Calculations on Ga1 P1 (with the lattice vectors of InP) with PBE+D3(BJ) (remark: without LO-TO splitting) yield a top optical phonon of 278 cm⁻¹. When unstrained Ga1 P1 (zincblende, F-43m) is measured, the highest zone-centre phonon is 365 cm⁻¹ (quoted experimental phonon frequency).
With DFT-PBEsol, we obtain for tetragonal SrC2 [I4/mmm] (+1.5% uniaxial strain along [110]) (remark: without LO-TO splitting) a top optical phonon of 1840 cm⁻¹. Experiment gives unstrained SrC2 (I4/mmm) a highest zone-centre phonon of 1847 cm⁻¹ (powder, Raman).
Calculations on NbMoTi2Si4 [Pmm2] with PET-MAD-S 1.6 (machine-learned potential) (remark: doubtful: it relaxed to a cell whose proportions differ from the given one's by over 8%; without LO-TO splitting) yield a top optical phonon of 422 cm⁻¹.
With PET-OMat-S (machine-learned potential), we obtain for K1 La1 Se6 Sn2 [P4/mmm, No. 123] (remark: without LO-TO splitting) a top optical phonon of 192 cm⁻¹.
Calculations on gamma-CuBr [F-43m, No. 216] (ε_[111] = +1%, uniaxial) with GFN1-xTB (tight binding) (remark: without LO-TO splitting) yield a top optical phonon of 168 cm⁻¹. When unstrained CuBr (F-43m) is measured, the highest zone-centre phonon is 135 cm⁻¹ (77 K, inelastic neutron scattering).
Calculations on Al5PAs4 [I-4] (-1.5% biaxial strain in the (001) plane) with GFN1-xTB (tight binding) (remark: without LO-TO splitting) yield a top optical phonon of 411 cm⁻¹.
Calculations on Rh1 Ru3 [P-6m2, No. 187] ((0001) biaxial strain, ε = -0.5%) with DFT-PBE (remark: without LO-TO splitting) yield a top optical phonon of 256 cm⁻¹.
With PET-MAD-S 1.6 (machine-learned potential), we obtain for C4 Nb2 Ta1 Ti1 [P2/m, No. 10] (+3.6% strain along the [010] axis, no transverse cell relaxation) (remark: without LO-TO splitting) a top optical phonon of 663 cm⁻¹.
Calculations on In1 P2 Tl1 [R3m, No. 160] ((11-20) biaxial strain, ε = -2%) with MACE-MPA-0+D3(BJ) (machine-learned potential) (remark: without LO-TO splitting) yield a top optical phonon of 327 cm⁻¹.
With rVV10, we obtain for Ag1 In1 Li2 [Fm-3m, No. 225] (remark: without LO-TO splitting) a top optical phonon of 329 cm⁻¹.
Calculations on Bi2 Te3 [R-3m, No. 166] ((0001) biaxial strain, ε = -1.2%) with PBE+D3(BJ) (remark: without LO-TO splitting) yield a top optical phonon of 144 cm⁻¹. In experiments on unstrained Bi2 Te3 (tetradymite, R-3m), the highest zone-centre phonon is 134 cm⁻¹ (Raman spectroscopy).
With SevenNet-0 (machine-learned potential), we obtain for B1 Ba1 F2 O3 Sc1 [P-62c, No. 190] (remark: without LO-TO splitting) a top optical phonon of 1227 cm⁻¹.
Calculations on CsCl-type AgLa with DFT-PBEsol (remark: without LO-TO splitting) yield a top optical phonon of 103 cm⁻¹.
Calculations on TaSi4C5 [Cm] with PET-OMat-S (machine-learned potential) (remark: without LO-TO splitting) yield a top optical phonon of 838 cm⁻¹.
Calculations on ordered TiSi0.5Ge0.5 [C2/m, No. 12] ((001) biaxial strain, ε = +1%) with PET-MAD-S 1.6 (machine-learned potential) (remark: without LO-TO splitting) yield a top optical phonon of 339 cm⁻¹.
With Tersoff (force field), we obtain for ordered Ge0.25Si0.75 [P3m1, No. 156] (P = 0.5 GPa) (remark: without LO-TO splitting) a top optical phonon of 522 cm⁻¹. When Ge0.25Si0.75 (diamond-type random alloy, Fd-3m) is measured, the highest zone-centre phonon is 502 cm⁻¹ (film, 300 K, Raman scattering).
Calculations on O8 Sn3 Ti1 [I-42m, No. 121] with DFT-PBE (remark: without LO-TO splitting) yield a top optical phonon of 688 cm⁻¹.
With SevenNet-0 (machine-learned potential), we obtain for Co1 Mg1 Te4 [P2_1/c, No. 14] (remark: without LO-TO splitting) a top optical phonon of 220 cm⁻¹.
With CHGNet 0.3.0 (machine-learned potential), we obtain for ordered W0.5Mo0.5O3 [P4cc, No. 103] ((100) biaxial strain, ε = -1.5%) (remark: without LO-TO splitting) a top optical phonon of 1031 cm⁻¹.
Calculations on Al1 Cu1 Ti2 [Pmmm, No. 47] with PET-OMat-S (machine-learned potential) (remark: without LO-TO splitting) yield a top optical phonon of 338 cm⁻¹.
Calculations on 1T-HfSe2 [P-3m1] with optB88-vdW (remark: without LO-TO splitting) yield a top optical phonon of 214 cm⁻¹.
With MACE-MPA-0 (machine-learned potential), we obtain for Bi1 Br1 O4 Sc2 [P4/mmm, No. 123] (remark: without LO-TO splitting) a top optical phonon of 475 cm⁻¹.
With DFT-PBE, we obtain for β-BeO ((001) biaxial strain, ε = -2%) (remark: without LO-TO splitting) a top optical phonon of 965 cm⁻¹. Experiment gives unstrained BeO (bromellite, P63mc) a highest zone-centre phonon of 1097 cm⁻¹ (Raman).
Calculations on O8 Si3 Ti1 [Cmmm, No. 65] with DFT-PBEsol (remark: without LO-TO splitting) yield a top optical phonon of 895 cm⁻¹.
With PBE+D3(BJ), we obtain for Hf2 Se6 Zr1 [P-31m, No. 162] (remark: without LO-TO splitting) a top optical phonon of 231 cm⁻¹.
Calculations on As2 O6 Pb1 [P-31m, No. 162] (with the lattice vectors of HgAs2O6) with DFT-PBEsol (remark: without LO-TO splitting) yield a top optical phonon of 769 cm⁻¹.
With CHGNet 0.3.0 (machine-learned potential), we obtain for 1T-PdTe2 ((0001) biaxial strain, ε = +1.2%) (remark: without LO-TO splitting) a top optical phonon of 153 cm⁻¹.
Calculations on β-TeO3 ((0001) biaxial strain, ε = -4.5%) with DFT-PBEsol (remark: without LO-TO splitting) yield a top optical phonon of 808 cm⁻¹.
Calculations on Ba1 Pb1 S6 Sn2 [P4/mmm, No. 123] with SevenNet-l3i5 (machine-learned potential) (remark: without LO-TO splitting) yield a top optical phonon of 302 cm⁻¹.
Calculations on Ni1 Si1 [Pmmn, No. 59] with DFT-PBE (remark: without LO-TO splitting) yield a top optical phonon of 399 cm⁻¹. As measured, Ni1 Si1 (Pnma) has a highest zone-centre phonon of 398 cm⁻¹ (film, Raman scattering at room temperature).
With DFT-PBEsol, we obtain for K1 Na2 P1 S4 [I-42m, No. 121] (remark: without LO-TO splitting) a top optical phonon of 531 cm⁻¹.
Calculations on ordered Ga0.5Al1.5BP3 [Cm, No. 8] with PET-MAD-S 1.6 (machine-learned potential) (remark: without LO-TO splitting) yield a top optical phonon of 662 cm⁻¹.